Simulation summary

At the DFT (PBEsol) level, cubic ordered Al0.25Ga0.75N (No. 215) shows a shear modulus (Hill average) of 108.9 GPa, a Young's modulus (Hill average) of 274.7 GPa, a highest zone-centre vibration of the computed cell of 692.5 cm⁻¹, an energy of mixing from GaN and AlN in the F-43m structure of 1.432 meV/atom, a Poisson's ratio (Hill average) of 0.261 and a Vickers hardness (empirical estimate) of 16.44 GPa. According to DFT (PBEsol), CsZnSbBr6 (P312) has a shear modulus (Hill average) of 4.79 GPa, a Young's modulus (Hill average) of 12.89 GPa, an elastic constant C11 of 24.52 GPa, an elastic constant C12 of 13.18 GPa, an elastic constant C13 of 9.92 GPa and an elastic constant C33 of 14.99 GPa. At the PET-OMat-S (machine-learned potential) level, orthorhombic Ge3C (No. 44) shows a shear modulus (Hill average) of 24.07 GPa, a Young's modulus (Hill average) of 64.62 GPa, a Poisson's ratio (Hill average) of 0.342, a Vickers hardness (empirical estimate) of 3.635 GPa, a longitudinal speed of sound in a polycrystal of 4.348 km/s and a transverse speed of sound in a polycrystal of 2.130 km/s. According to SevenNet-l3i5 (machine-learned potential), Sr4SeTe3 (Cmmm) has a shear modulus (Hill average) of 15.89 GPa, a Young's modulus (Hill average) of 41.06 GPa, a Poisson's ratio (Hill average) of 0.292, a longitudinal speed of sound in a polycrystal of 3.415 km/s, a transverse speed of sound in a polycrystal of 1.850 km/s and an elastic Debye temperature of 185.6 K. According to MACE-MPA-0 (machine-learned potential), RbSnP (R3m) has a shear modulus (Hill average) of 19.90 GPa, a Young's modulus (Hill average) of 49.38 GPa, an elastic constant C11 of 58.87 GPa, an elastic constant C12 of 15.70 GPa, an elastic constant C13 of 18.36 GPa and an elastic constant C33 of 63.78 GPa. According to SevenNet-l3i5 (machine-learned potential), orthorhombic GaAl2In2Sb4As (No. 44) has a shear modulus (Hill average) of 17.09 GPa, a Young's modulus (Hill average) of 45.35 GPa, a Poisson's ratio (Hill average) of 0.327, a Vickers hardness (empirical estimate) of 2.581 GPa, a longitudinal speed of sound in a polycrystal of 3.692 km/s and a transverse speed of sound in a polycrystal of 1.874 km/s. According to SevenNet-l3i5 (machine-learned potential), rhombohedral In2Cu3Zr2 (No. 166) has a shear modulus (Hill average) of 13.73 GPa, a Young's modulus (Hill average) of 39.12 GPa, an elastic constant C11 of 115.5 GPa, an elastic constant C12 of 83.11 GPa, an elastic constant C13 of 70.54 GPa and an elastic constant C33 of 106.4 GPa. According to PET-OMat-S (machine-learned potential), trigonal Cu2BaSrAs2 (No. 164) has a shear modulus (Hill average) of 37.24 GPa, a Young's modulus (Hill average) of 90.80 GPa, an elastic constant C11 of 121.8 GPa, an elastic constant C12 of 32.27 GPa, an elastic constant C13 of 26.13 GPa and an elastic constant C33 of 82.27 GPa. According to PET-MAD-S 1.6 (machine-learned potential), tetragonal ordered Sn0.1Ge0.3Si0.6 (No. 119) has a shear modulus (Hill average) of 44.32 GPa, a Young's modulus (Hill average) of 111.3 GPa, an elastic constant C11 of 140.4 GPa, an elastic constant C12 of 32.32 GPa, an elastic constant C13 of 54.62 GPa and an elastic constant C33 of 119.8 GPa. At the PET-MAD-S 1.6 (machine-learned potential) level, monoclinic AlGa3NSb2As (No. 6) shows a shear modulus (Hill average) of 36.08 GPa, a Young's modulus (Hill average) of 92.21 GPa, a highest zone-centre vibration of the computed cell of 514.1 cm⁻¹, an energy of mixing from Ga3AlNAs3 and Ga3AlNSb3 in the Pm structure of -8.091 meV/atom, a Poisson's ratio (Hill average) of 0.278 and a longitudinal speed of sound in a polycrystal of 4.653 km/s. At the PET-OMAD-S (machine-learned potential) level, Ag2AlBSe4 (I-4) shows a shear modulus (Hill average) of 17.07 GPa, a Young's modulus (Hill average) of 47.30 GPa, an elastic constant C11 of 92.14 GPa, an elastic constant C12 of 62.04 GPa, an elastic constant C13 of 58.03 GPa and an elastic constant C33 of 82.32 GPa. According to PET-MAD-S 1.6 (machine-learned potential), hexagonal PtRhTa (No. 194) has a shear modulus (Hill average) of 75.42 GPa, a Young's modulus (Hill average) of 205.2 GPa, an elastic constant C11 of 394.4 GPa, an elastic constant C12 of 211.7 GPa, an elastic constant C13 of 140.6 GPa and an elastic constant C33 of 425.6 GPa. At the PET-OMAD-S (machine-learned potential) level, orthorhombic Al2CuIrW2 (No. 22) shows a shear modulus (Hill average) of 70.34 GPa, a Young's modulus (Hill average) of 190.3 GPa, a Poisson's ratio (Hill average) of 0.353, a longitudinal speed of sound in a polycrystal of 4.941 km/s, a transverse speed of sound in a polycrystal of 2.356 km/s and an elastic Debye temperature of 321.4 K. At the EAM (force field) level, tetragonal Al2Ni2CoMo (No. 139) shows a shear modulus (Hill average) of 34.26 GPa, a Young's modulus (Hill average) of 92.34 GPa, a highest zone-centre vibration of the computed cell of 300.6 cm⁻¹, an energy of mixing from MoNi3Al2 and MoCo3Al2 in the P4/mmm structure of -0.962 meV/atom, a Poisson's ratio (Hill average) of 0.348 and a longitudinal speed of sound in a polycrystal of 4.737 km/s. According to DFT (PBEsol), BeAg2PbS4 (I-4) has a shear modulus (Hill average) of 19.09 GPa, a Young's modulus (Hill average) of 52.25 GPa, an elastic constant C11 of 84.71 GPa, an elastic constant C12 of 61.36 GPa, an elastic constant C13 of 57.20 GPa and an elastic constant C33 of 77.75 GPa. At the DFT (PBEsol) level, orthorhombic ordered ZnS0.4Te0.6 (No. 44) shows a shear modulus (Hill average) of 27.40 GPa, a Young's modulus (Hill average) of 71.02 GPa, a highest zone-centre vibration of the computed cell of 300.1 cm⁻¹, a Poisson's ratio (Hill average) of 0.296, a longitudinal speed of sound in a polycrystal of 4.214 km/s and a transverse speed of sound in a polycrystal of 2.268 km/s. At the SevenNet-l3i5 (machine-learned potential) level, rhombohedral Zn3Mg2Se4Te (No. 160) shows a shear modulus (Hill average) of 17.71 GPa, a Young's modulus (Hill average) of 47.17 GPa, an elastic constant C11 of 74.68 GPa, an elastic constant C12 of 34.13 GPa, an elastic constant C13 of 29.60 GPa and an elastic constant C33 of 83.62 GPa. According to DFT (PBEsol), monoclinic HgTi2I2Br2 (No. 12) has a shear modulus (Hill average) of 10.30 GPa, a Young's modulus (Hill average) of 25.26 GPa, a highest zone-centre vibration of the computed cell of 302.4 cm⁻¹, an energy of mixing from Ti2HgBr4 and Ti2HgI4 in the C2/m structure of 8.572 meV/atom, a Poisson's ratio (Hill average) of 0.226 and a longitudinal speed of sound in a polycrystal of 2.234 km/s. At the DFT (PBEsol) level, tetragonal Ag2HgSiS4 (No. 121) shows a shear modulus (Hill average) of 17.95 GPa, a Young's modulus (Hill average) of 49.50 GPa, an elastic constant C11 of 83.21 GPa, an elastic constant C12 of 60.53 GPa and an elastic constant C13 of 60.51 GPa. At the PET-OMat-S (machine-learned potential) level, Na2KPS4 (I-42m) shows a shear modulus (Hill average) of 8.76 GPa, a Young's modulus (Hill average) of 23.31 GPa, an elastic constant C11 of 47.94 GPa, an elastic constant C12 of 14.09 GPa, an elastic constant C13 of 16.23 GPa and an elastic constant C33 of 25.81 GPa. At the PET-OMAD-S (machine-learned potential) level, tetragonal ordered Hf0.5Zr0.5Mo (No. 123) shows a shear modulus (Hill average) of 27.76 GPa, a Young's modulus (Hill average) of 78.24 GPa, an elastic constant C11 of 185.5 GPa, an elastic constant C12 of 122.4 GPa, an elastic constant C13 of 122.4 GPa and an elastic constant C33 of 186.0 GPa. At the DFT (PBEsol) level, HfRuIrAl (F-43m) shows a shear modulus (Hill average) of 124.7 GPa, a Young's modulus (Hill average) of 317.6 GPa, an elastic constant C11 of 404.5 GPa, an elastic constant C12 of 149.1 GPa, an elastic constant C44 of 122.7 GPa and a Poisson's ratio (Hill average) of 0.274. At the PET-OMat-S (machine-learned potential) level, cubic PbNiFe2 (No. 216) shows a shear modulus (Hill average) of 34.53 GPa, a Young's modulus (Hill average) of 94.57 GPa, an elastic constant C11 of 139.1 GPa, an elastic constant C12 of 111.3 GPa, an elastic constant C44 of 62.50 GPa and a Poisson's ratio (Hill average) of 0.369. At the MACE-MPA-0 (machine-learned potential) level, MgCdO2 (Pmmn) shows a shear modulus (Hill average) of 62.42 GPa, a Young's modulus (Hill average) of 161.8 GPa, a Poisson's ratio (Hill average) of 0.296, a longitudinal speed of sound in a polycrystal of 6.001 km/s, a transverse speed of sound in a polycrystal of 3.228 km/s and an elastic Debye temperature of 472.8 K. At the PET-MAD-S 1.6 (machine-learned potential) level, orthorhombic AgCd3Nb6 (No. 38) shows a shear modulus (Hill average) of 42.44 GPa, a Young's modulus (Hill average) of 113.8 GPa, a highest zone-centre vibration of the computed cell of 216.9 cm⁻¹, a Poisson's ratio (Hill average) of 0.341, a longitudinal speed of sound in a polycrystal of 4.450 km/s and a transverse speed of sound in a polycrystal of 2.186 km/s. According to PET-OMat-S (machine-learned potential), Rb2CrH5 (P4/mmm) (remark: not the ground state) has a shear modulus (Hill average) of 11.83 GPa, a Young's modulus (Hill average) of 29.34 GPa, an elastic constant C11 of 35.76 GPa, an elastic constant C12 of 4.17 GPa, an elastic constant C13 of 9.72 GPa and an elastic constant C33 of 56.57 GPa. At the SevenNet-0 (machine-learned potential) level, triclinic PbZrCdO5 (No. 2) shows a shear modulus (Hill average) of 38.42 GPa, a Young's modulus (Hill average) of 104.4 GPa, a Poisson's ratio (Hill average) of 0.359, a longitudinal speed of sound in a polycrystal of 4.976 km/s, a transverse speed of sound in a polycrystal of 2.334 km/s and an elastic Debye temperature of 321.2 K. According to PET-MAD-S 1.6+D3(BJ) (machine-learned potential), trigonal MgCd5Se3Te3 (No. 156) has a shear modulus (Hill average) of 9.19 GPa, a Young's modulus (Hill average) of 25.73 GPa, an elastic constant C11 of 58.93 GPa, an elastic constant C12 of 35.59 GPa, an elastic constant C13 of 31.36 GPa and an elastic constant C33 of 71.60 GPa. In the lab, TiO2 (P42/mnm) shows a shear modulus of 111.6 GPa (Hill average of measured elastic constants). In the lab, TiO2 (tetragonal) shows a Young's modulus of 280 GPa. According to r2SCAN meta-GGA, anatase (TiO2) has a shear modulus (Hill average) of 63.27 GPa, a Young's modulus (Hill average) of 171.4 GPa, an elastic constant C11 of 370.1 GPa, an elastic constant C12 of 150.2 GPa, an elastic constant C13 of 150.0 GPa and an elastic constant C33 of 207.8 GPa. At the DFT (PBEsol) level, K2Te5 (C2/m) shows a shear modulus (Hill average) of 8.46 GPa, a Young's modulus (Hill average) of 22.27 GPa, a Poisson's ratio (Hill average) of 0.317, a longitudinal speed of sound in a polycrystal of 2.582 km/s, a transverse speed of sound in a polycrystal of 1.337 km/s and an elastic Debye temperature of 135.0 K. At the MACE-MPA-0 (machine-learned potential) level, hexagonal GaTi4O2S (No. 187) (remark: doubtful: it relaxed to a cell whose proportions differ from the given one's by over 8%) shows a shear modulus (Hill average) of 65.99 GPa, a Young's modulus (Hill average) of 172.9 GPa, an elastic constant C11 of 209.8 GPa, an elastic constant C12 of 103.3 GPa, an elastic constant C13 of 125.4 GPa and an elastic constant C33 of 249.5 GPa. At the PET-OMat-S (machine-learned potential) level, tetragonal Co2IrTi3 (No. 123) shows a shear modulus (Hill average) of 52.65 GPa, a Young's modulus (Hill average) of 142.9 GPa, an elastic constant C11 of 225.7 GPa, an elastic constant C12 of 108.7 GPa, an elastic constant C13 of 157.6 GPa and an elastic constant C33 of 213.1 GPa.